Task: estimate the LDA result for MnZnS2 in Cm.
Answer: largest atomic spin magnetic moment 3.801 μB

Q: What does r2SCAN give for ordered MnS<sub>0.5</sub>Se<sub>0.5</sub> in R-3m?
A: The largest atomic spin magnetic moment is 4.345 μB.

Q: What does PBE+U give for Sr<sub>3</sub>FeGe<sub>2</sub>O<sub>8</sub> in C2/c?
A: The largest atomic spin magnetic moment is 3.740 μB.

Q: What does PBE give for Nb<sub>2</sub>RhCoAl<sub>4</sub> in R-3m (P = 12 GPa)?
A: The largest atomic spin magnetic moment is 1.175 μB.

Q: What does PBE+U give for CsScFeF<sub>6</sub> in Imma?
A: The largest atomic spin magnetic moment is 3.780 μB.

Q: What does HSE06 give for WMoO<sub>5</sub> in C2/m (C2/m chemical order, 86% hetero-pairs)?
A: The largest atomic spin magnetic moment is 1.081 μB.

Task: estimate the r2SCAN result for rhombohedral BFO.
Answer: largest atomic spin magnetic moment 3.956 μB
In experiments on it, the ordered moment is 3.9 μB (for Fe, give or take 0.2, including the spin that spreads onto neighbouring oxygen, at 5 K, by inelastic neutron scattering, on a single crystal).

Q: What does HSE06 give for a two-dimensional structure of Ta<sub>3</sub>VSe<sub>8</sub> (remark: doubtful)?
A: The largest atomic spin magnetic moment is 1.290 μB.

Task: estimate the PBEsol result for Cu2CeSiGe in I4mm (+1.6% biaxial strain in the (100) plane, other dimensions held).
Answer: largest atomic spin magnetic moment 0.372 μB and mean in-plane stress σ<sub>∥</sub> (positive = tensile) 4.198 GPa

Q: What does LAK give for manganese ditelluride (MnTe<sub>2</sub>) in Pa-3?
A: The largest atomic spin magnetic moment is 4.471 μB.
As measured, MnTe2 (Pa-3) has an ordered moment of 4.28 μB (for Mn, at 4 K).

Q: What does r2SCAN give for ilmenite-type MnNiO<sub>3</sub>?
A: The largest atomic spin magnetic moment is 2.700 μB.
Experimentally, MnNiO3 (R-3) has an ordered moment of 2.2 μB (for Mn, neutron diffraction).

Task: estimate the r2SCAN result for Rb<sub>4</sub>Fe<sub>3</sub>HgF<sub>12</sub> in R-3m.
Answer: largest atomic spin magnetic moment 3.780 μB

Task: estimate the SCAN result for a two-dimensional structure of nickel(II) bromide (NiBr<sub>2</sub>).
Answer: largest atomic spin magnetic moment 1.522 μB

Task: estimate the PBE result for IrMn in P4/mmm (uniaxially strained by -1.5% along [110]) (remark: doubtful).
Answer: largest atomic spin magnetic moment 1.153 μB

Task: estimate the r2SCAN result for CsRbCoF<sub>4</sub> in Pnma.
Answer: largest atomic spin magnetic moment 2.690 μB

Q: What does PBE+U give for Fe<sub>5</sub>AgF<sub>12</sub> in Cmmm?
A: The largest atomic spin magnetic moment is 4.070 μB.

Q: What does r2SCAN give for Nd2CoO4 in Fmmm (remark: not the ground state)?
A: The largest atomic spin magnetic moment is 2.911 μB.

Task: estimate the r2SCAN result for Ba2CaCr2O7 in Cmcm.
Answer: largest atomic spin magnetic moment 2.070 μB

Task: estimate the HSEsol result for Nb<sub>2</sub>TiCrN<sub>4</sub> in P2/m (in the unit cell of Hf<sub>2</sub>TiCrN<sub>4</sub>).
Answer: largest atomic spin magnetic moment 2.422 μB

Task: estimate the r2SCAN result for barium manganite (BaMnO<sub>3</sub>) in R3m.
Answer: largest atomic spin magnetic moment 2.800 μB
Experiment gives BaMnO3 (P63/mmc) an ordered moment of 1.31 μB (for Mn, 1.7 K, neutron powder diffraction).

Q: What does r2SCAN give for AgCrMnO<sub>4</sub> in Cmcm?
A: The largest atomic spin magnetic moment is 4.430 μB.

Task: estimate the PBE+U result for EuRhTl in Pnma.
Answer: largest atomic spin magnetic moment 6.730 μB

Q: What does LDA give for V<sub>4</sub>GaS<sub>8</sub> in F-43m?
A: The largest atomic spin magnetic moment is 1.181 μB.
In the lab, V4GaS8 (rhombohedral lacunar spinel, R3m) shows an ordered moment of 0.22 μB (for V, 1.5 K, powder neutron diffraction).

Task: estimate the PBE result for BeZr<sub>2</sub>Co<sub>5</sub>C<sub>2</sub> in P4/mbm.
Answer: largest atomic spin magnetic moment 0.000 μB

Task: estimate the mBJ result for CoNiF4 in Cmmm (+2.4% biaxial strain in the (001) plane).
Answer: largest atomic spin magnetic moment 2.856 μB

Task: estimate the PW91 result for HfVO<sub>4</sub> in P-4m2 (P = 20 GPa).
Answer: largest atomic spin magnetic moment 0.957 μB

Task: estimate the r2SCAN+rVV10 result for a sheet of V2S3Se (+2% biaxial strain in its plane).
Answer: largest atomic spin magnetic moment 1.119 μB

Q: What does PBE+U give for Sr<sub>4</sub>Mg<sub>3</sub>NiF<sub>16</sub> in Cm?
A: The largest atomic spin magnetic moment is 1.850 μB.

Q: What does PBE+U give for Co<sub>2</sub>GeWO<sub>7</sub> in Cm (in the unit cell of Co<sub>2</sub>SnWO<sub>7</sub>)?
A: The largest atomic spin magnetic moment is 2.634 μB.

Task: estimate the PBE+U result for Ba2YV3O8 in Cmmm.
Answer: largest atomic spin magnetic moment 1.880 μB

Q: What does PBE+U give for Cu<sub>3</sub>V<sub>2</sub>FeO<sub>6</sub> in C2/m?
A: The largest atomic spin magnetic moment is 4.260 μB.

Task: estimate the PBEsol result for LiCr<sub>2</sub>InF<sub>8</sub> in I422.
Answer: largest atomic spin magnetic moment 3.430 μB